Sr2RuNbO6 (strontium ruthenium niobium oxide) [P4/mmm] ([110] axis strained uniaxially by +2%) was studied in PBE, where its volume equals 13.1 Å³/atom.
Within r2SCAN, PbTi2SnO6 (lead titanium tin oxide) [P4/mmm] (P = 4.5 GPa) is found to have a length of lattice vector a of 3.896 Å, a lattice parameter c of 7.792 Å, a mass per unit volume of 7.266 g/cm3, an average nearest-neighbor distance of 2.106 Å, a shortest O nearest-neighbour distance of 1.938 Å and a longest O bond length in the first coordination shell of 1.958 Å.
Y6AlN7 (yttrium aluminum nitride) [C2/m] was studied in HSEsol, where its computed electronic band gap equals 1.26 eV.
BaMoS4 (barium molybdenum sulfide) [I41/a] (under uniaxial strain of -3% in the [001] direction, other dimensions fixed) was studied in TPSS, where its directionally averaged hole effective mass (harmonic mean) equals 1.242 m0.
the Zr-Nb-Re compound ZrNbRe2 [C2/m] was studied in r2SCAN, where its average distance from the Zr site to its 8 nearest neighbors equals 2.793 Å.
Measurements on YScO3 (perovskite, Pnma) find a density of 4.931 g/cm³ (from unit-cell volume). Within PBEsol, YScO3 (yttrium scandium oxide) [R-3c] is found to have a mass per unit volume of 4.910 g/cm3, an average nearest-neighbor distance of 2.094 Å, a length of lattice vector a of 5.618 Å, a lattice parameter c of 13.50 Å and an average distance from the Sc site to its 6 nearest neighbors of 2.074 Å.
Within PET-OMat-S (machine-learned potential), Sn2CGe [P-4m2] is found to have a lowest ω_opt(Γ) (< 0 if imaginary) of 74.34 1/cm.
Within AM05, the Pt-Pd compound PtPd4 [R-3m] ([0001] axis strained uniaxially by +2%) is found to have an electronic density of states near the Fermi level (within about 0.2 eV) of 1.991 states/eV per atom.
Within PBEsol, the Ni-Cu compound NiCu3 [Cmmm] (P = 6 GPa) is found to have an electronic density of states near the Fermi level (within about 0.2 eV) of 0.492 states/eV per atom and a mean carrier speed at the Fermi energy of 5.604 10⁵ m/s.
Within PW91, the Hf-Cu compound HfCu [R-3m] (remark: doubtful: it includes the strain energy of another functional's geometry) is found to have a formation energy from the elements of 0.15 eV per atom.
In experiments on GdB6 (Pm-3m), the volume is 9.93 Å³/atom (diffraction). Within PBE, GdB6 (gadolinium boride) [Pm-3m] is found to have a volume of 9.9 Å³/atom.
When HfTiO4 (orthorhombic, Pbcn) is measured, the optical gap is 3.42 eV (film, as deposited, indirect allowed transition, XPS Hf:Ti 0.48:0.52, optical absorption). HfTiO4 [C2/m] (+2% biaxial strain in the (010) plane) was studied in PBE, where its computed electronic band gap equals 2.72 eV.
Within LDA, Ge4C [C2/m] is found to have a bulk modulus B of 101 GPa.
Hf3N2O3 [Cmcm] (+2.25% uniaxial strain along [001], other dimensions held) was studied in r2SCAN, where its directionally averaged hole effective mass (harmonic mean) equals 0.975 m0, its E(ε) − E(0) equals 6.821 meV atom⁻¹ and its uniaxial tensile stress (negative in compression) equals 7.187 GPa.
CdZn3SeTe3 [P4/mmm] was studied in PET-OMat-S (machine-learned potential), where its volume equals 24.3 Å³/atom.
Experimentally, Ni2Si (P63/mmc) has a volume of 10.51 Å³/atom (diffraction). Within PBE, θ-Ni2Si [P63/mmc] is found to have a volume of 11.1 Å³/atom.
Within PBEsol, ordered Hf0.5Zr0.5O2 [Pc] (+1.6% equibiaxial strain in (001)) is found to have a directionally averaged hole effective mass (harmonic mean) of 1.614 m0, an E(ε) − E(0) of 7.292 meV atom⁻¹ and an average in-plane stress (σ_xx + σ_yy)/2 (tensile > 0) of 6.889 GPa.
Within rigid-ion Morse (force field), ordered Li4Si0.5Ge0.5O4 [Amm2] is found to have a volume of 9.5 Å³/atom.
Within PBE+U, V5Ag7O12 (vanadium silver oxide) [C2] is found to have a length of lattice vector a of 6.445 Å, a unit-cell parameter b of 9.313 Å, a lattice parameter c of 10.04 Å and a lattice angle β of the conventional cell of 101.2 degrees.
HfZr2Nb2N5 (hafnium zirconium niobium nitride) [R3m] (P = 12 GPa) was studied in r2SCAN, where its volume equals 11.0 Å³/atom.
Within LDA, ordered Mg0.5Cd0.5Te [P3m1] is found to have a volume of 33.4 Å³/atom.
Within LDA, SrCo2P2 (strontium cobalt phosphide) [I4/mmm] ([001] axis strained uniaxially by +1.6%) is found to have a computed electronic band gap of 0.00 eV.
Within PET-OMAD-S (machine-learned potential), C40 VSi2 (+1% equibiaxial strain in (0001)) is found to have an E(ε) − E(0) of 2.804 meV atom⁻¹ and an average in-plane stress (σ_xx + σ_yy)/2 (tensile > 0) of 3.531 GPa.
Experiment gives WSi2 (I4/mmm) a highest zone-centre phonon of 450 cm⁻¹ (film, Raman scattering). tetragonal WSi2 [I4/mmm] (-1% biaxial strain in the (100) plane) was studied in revPBE (remark: without LO-TO splitting), where its highest phonon wavenumber at q = 0 (without LO–TO splitting) equals 457 1/cm.
Within PBE+D3, ordered In0.75Ga0.25Te [P3m1] (-2% equibiaxial strain in (0001)) is found to have a directionally averaged hole effective mass (harmonic mean) of 0.133 m0, an E(ε) − E(0) of 5.287 meV atom⁻¹ and an average in-plane stress (σ_xx + σ_yy)/2 (tensile > 0) of -1.264 GPa.
Within PBEsol, TiCrN2 (titanium chromium nitride) [Imma] is found to have a volume of 8.9 Å³/atom.
Within rev-vdW-DF2, TiMoSeTe3 [P3m1] is found to have a formation energy from the elements of -0.54 eV per atom.
ZnHg2STe2 [P3m1] was studied in r2SCAN, where its volume equals 29.9 Å³/atom.
Within PBE+U, LiLaCr2O6 (lithium lanthanum chromium oxide) [Pmc21] is found to have a net spin moment of 0.40 Bohr magnetons per atom.
CsCl-type MnPt was studied in r²SCAN+rVV10 (remark: not the ground state), where its net spin moment equals 2.34 Bohr magnetons per atom.
As measured, MgO (Fm-3m) has a volume of 9.34 Å³/atom (diffraction). zinc blende MgO was studied in LDA, where its volume equals 11.6 Å³/atom.
SrSb2O6 [P-31m] (at the lattice parameters of CaSb2O6) was studied in PBEsol, where its lowest ω_opt(Γ) (< 0 if imaginary) equals 124.6 1/cm, its average electronic part of the relative permittivity equals 3.563, its direction-averaged n(0) equals 1.887 and its refractive index difference n_e − n_o equals -0.170.